Calculated properties

| Crystal | Symmetry | Case | Theory | Remark | Calculated energy gap [eV] | experiment |
|---|---|---|---|---|---|---|
| RbNa2Ag3P2 | R-3m | - | DD-RSH-CAM with spin-orbit coupling | - | 1.37 | - |
| RuO4 (ruthenium tetroxide) | P-43n, No. 218 | - | HSE | - | 3.56 | - |
| K2Nb3F9 | P-1, No. 2 | - | r²SCAN | - | 1.67 | - |
| Sr2AuSb | Fm-3m, No. 225 | - | HSE | - | 0.88 | - |
| HgCd4Te5 | I-4 | - | HSE | - | 1.23 | HgCd4Te5 (alloy, F-43m): band gap 1.05 eV (300 K, optical transmission) |
| arsenopyrite-type RuAsS | - | - | HSE | - | 1.57 | optical gap 1.2 eV (arsenopyrite type, 298 K, approximate, diffuse reflectance) |
| trirutile Cr2WO6 | - | - | r²SCAN | - | 1.20 | - |
| Sc6Os7Al16 | Fm-3m, No. 225 | - | r²SCAN | - | 0.00 | - |
| InTe2 | Cmcm | - | r2SCAN+rVV10 | - | 0.00 | - |
| CuAlP2S6 | P21 | - | r2SCAN+rVV10 | - | 2.57 | - |
| NaBi3O4Br2 | Cmcm, No. 63 | - | r²SCAN | - | 2.84 | - |
| NaBiTe2 | R-3m, No. 166 | - | HSE | - | 1.57 | - |
| YCuTe2 | P2/m, No. 10 | - | HSE | - | 0.69 | YCuTe2 (low-temperature trigonal, P-3m1): band gap 0.6 eV (ceramic) |
| 6H-perovskite Ba3ZnSb2O9 | - | - | r²SCAN | - | 3.08 | - |
| CaZr2N3 | Pnma, No. 62 | - | r²SCAN | - | 0.00 | - |
| Bi2Si3O9 | P63/m | - | r2SCANh | - | 5.15 | - |
| BaRh2Ge4S6 | Pbca, No. 61 | start: r²SCAN | GW (G0W0 from r2SCAN) | - | 2.12 | - |
| ZnAlON | Pmc2_1, No. 26 | - | HSE | - | 3.44 | - |
| CaAl2Se2S2 | Fddd, No. 70 | - | HSE | - | 4.09 | - |
| InAlN2 | P2_1, No. 4 | - | evGW0 | - | 3.17 | Al0.5In0.5N (alloy, wurtzite, P63mc): optical gap 2.56 eV (film, sputtered on sapphire, degenerate n-type 10^20-10^21 cm-3, Burstein-Moss shifted) |
| Ba2GeN | P21/c | - | HSE | - | 0.41 | - |
| ScSb2 | I4/mcm, No. 140 | - | r²SCAN | - | 0.00 | - |
| BeHgSi2P4 | I-4, No. 82 | - | an optimally tuned hybrid with spin-orbit coupling | - | 1.87 | - |
| KAlTe2 | I4/mcm, No. 140 | - | HSE06+D3 | - | 2.42 | - |
| La2O2Se (lanthanum oxyselenide) | P-3m1, No. 164 | - | HSE | - | 3.40 | - |
| TlLaP2S6 | P2_1/c, No. 14 | - | HSE | - | 3.56 | - |
| Sr2HoTaO6 | Fm-3m, No. 225 | - | DD-r2SCANH | 4f levels left out | 6.14 | - |
| NiIn18Mo2O36 | P1, No. 1 | - | HSE | - | 1.87 | - |
| Sr6YAl(BO3)6 | R-3, No. 148 | - | r²SCAN | - | 5.74 | - |
| Ni4AuAl3 | P4/mmm, No. 123 | - | r²SCAN | - | 0.00 | - |
| K3Tl(TeO3)2 | P-3 | - | HSE | - | 3.78 | - |
| Rb2SnAs2Se6 | P-3, No. 147 | - | HSE | - | 1.21 | - |